formula, symmetry, system, functional, remark, result, measured
LaRu3Si2, P6/mmm, "-2.4% biaxial strain in the (0001) plane, other dimensions held", PBEsol, -, average nearest-neighbor distance ⟨d_NN⟩ 2.519 angstrom; minimum first-shell distance around Ru 2.388 angstrom; d_max from Ru to its first coordination shell 2.388 angstrom, -
Ag2S (silver sulfide), Fm-3m, under 4 GPa, PBEsol, -, unit-cell parameter a 6.006 angstrom; crystal density 7.598 g/cc; average nearest-neighbor distance ⟨d_NN⟩ 2.601 angstrom; Ag-site bond length averaged over the 4 nearest neighbours 2.601 angstrom, "Ag2S (high argentite, cubic, Fm-3m) at ambient pressure: a = 6.269 Å; Ag2S (high-argentite, I, cubic, Fm-3m) at ambient pressure: density = 6.68 g/cm³ (873 K, X-ray density)"
Cr2OTeI2, Pmm2, -, r2SCAN+rVV10, -, magnetic moment per atom 1.03 μ_B/atom, -
Li4AgCl5, R-3m, "under uniaxial strain of +2% in the [11-20] direction, other dimensions fixed", LDA, -, E_strained − E_unstrained 1.321 meV/atom; uniaxial tensile stress (negative in compression) 1.242 GPa, -
Fe4Co3Pt, P4/mmm, -1% biaxial strain in the (100) plane, PBE, -, cell parameter along the c axis 2.851 angstrom; crystal density 10.17 g/cc; average nearest-neighbor distance ⟨d_NN⟩ 2.465 angstrom; minimum first-shell distance around Pt 2.600 angstrom; d_max from Pt to its first coordination shell 2.960 angstrom; (100) out-of-plane strain 1.734 %, -
CrNiB8, C2/m, -, r²SCAN, doubtful: it includes the strain energy of another functional's geometry, formation energy 0.02 eV per atom, -
Zn3S2Se, P3m1, "(0001) in-plane biaxial strain of +3.6%, no out-of-plane cell relaxation", PBEsol, -, average nearest-neighbor distance ⟨d_NN⟩ 2.384 angstrom; minimum first-shell distance around Zn 2.347 angstrom; d_max from Zn to its first coordination shell 2.474 angstrom, -
SnZnSe2, R3m, -, rev-vdW-DF2, -, reciprocal of the direction-averaged inverse hole effective mass 0.429 m0, -
HfPtS4, P2/m, +1.5% axial strain in the [100] direction, HSE06@PBE, -, computed smallest direct gap 1.788 eV, -
ordered In0.75Al0.25As, Cm, sheared by +2.25% between the [001] and [010] axes, SCAN, -, computed band gap E_g 0.59 eV, -
ZnFeSe2, P-4m2, -, rev-vdW-DF2, doubtful, N(E) within ~0.4 eV of E_F 0.749 states/eV per atom, -
KFeSe2, C2/c, +1.5% biaxial strain in the (001) plane, r²SCAN, -, magnetic moment per atom 0.00 μ_B/atom, -
rock-salt lead selenide, Fm-3m, -1% equibiaxial strain in (111), PBE, -, unit-cell parameter a 6.198 angstrom; crystal density 7.986 g/cc; average nearest-neighbor distance ⟨d_NN⟩ 3.099 angstrom; minimum first-shell distance around Se 3.099 angstrom; d_max from Se to its first coordination shell 3.099 angstrom; (111) out-of-plane strain 1.004 %, "unstrained PbSe (Fm-3m): density = 8.3 g/cm³; unstrained PbSe (rock-salt, Fm-3m): a = 6.12 Å (300 K)"
LuBiAl2O6, Fm-3m, -, PBE, -, computed smallest direct gap 2.469 eV, -
anatase TiO2, I41/amd, -, PBE, -, computed smallest direct gap 2.484 eV, "smallest direct gap = 3.98 eV (anatase, experiment quoted from earlier work)"
MnFeCo, P3m1, +2.4% axial strain in the [11-20] direction, LDA, -, N(E) within ~0.2 eV of E_F 1.485 states/eV per atom; average Fermi velocity 2.795 10⁵ m/s; highest spin magnetic moment among all atomic sites 0.000 Bohr magnetons, -
CuCdS2, P-4m2, -, PET-OMat-S (machine-learned potential), -, average volume per atom 21.6 Å³/atom, -
ordered Hg0.25Zn0.75S, P3m1, -0.75% equibiaxial strain in (0001), PBE, -, computed smallest direct gap 0.761 eV, -
wurtzite magnesium telluride, P63mc, "(0001) in-plane biaxial strain of +2%, no out-of-plane cell relaxation", PBE, -, average nearest-neighbor distance ⟨d_NN⟩ 2.849 angstrom; minimum first-shell distance around Mg 2.849 angstrom; d_max from Mg to its first coordination shell 2.858 angstrom, -
InGaO3, R3c, -0.8% equibiaxial strain in (11-20), r²SCAN, -, E_strained − E_unstrained 1.495 meV/atom; ⟨σ_∥⟩ (tension positive) -2.509 GPa, -
Mg3SnSi2N6, P31m, -1% equibiaxial strain in (11-20), PBE, -, E_strained − E_unstrained 2.215 meV/atom; ⟨σ_∥⟩ (tension positive) -2.867 GPa, -
Fe2Co2Pt, R3m, -, PBEsol, -, magnetic moment per atom 1.80 μ_B/atom, -
InP (indium phosphide), -, "(001) in-plane biaxial strain of +2%, no out-of-plane cell relaxation", PBE, -, E_strained − E_unstrained 8.338 meV/atom; ⟨σ_∥⟩ (tension positive) 2.408 GPa, -
AuCrTe2, P-3m1, -1% equibiaxial strain in (11-20), PBE, -, magnetic moment per atom 0.80 μ_B/atom, -
Sr3FeN3, P63/m, -, PW91, not the ground state, N(E) within ~0.4 eV of E_F 0.298 states/eV per atom; degree of spin polarisation around E_F 5.19 %; highest spin magnetic moment among all atomic sites 1.496 Bohr magnetons, -
Hf2P, P-62m, "(0001) in-plane biaxial strain of +3%, no out-of-plane cell relaxation", r²SCAN, -, computed band gap E_g 0.00 eV, -
Al2TaNbO8, Immm, -, PBEsol, -, formation energy -2.93 eV per atom, -
ordered AlAs0.5Sb0.5, R3m, "(0001) in-plane biaxial strain of +1%, no out-of-plane cell relaxation", HSE06@PBE, -, computed band gap E_g 0.99 eV, -
heazlewoodite (nickel subsulfide), -, "(0001) in-plane biaxial strain of +3%, no out-of-plane cell relaxation", MACE-MPA-0 (machine-learned potential), without LO-TO splitting, top zone-centre optical mode 255 1/cm, unstrained Ni3S2 (R32): highest zone-centre phonon = 351 cm⁻¹ (Raman)
GeSn3O4, Cm, -, rev-vdW-DF2, -, average volume per atom 17.1 Å³/atom, -
InB7N8, Cmm2, -, PET-OMat-S+D3(BJ) (machine-learned potential), -, average volume per atom 9.6 Å³/atom, -
MgZn2SSe2, P3m1, on the lattice of CdZn2SSe2, PBEsol, -, ε_s 9.3, -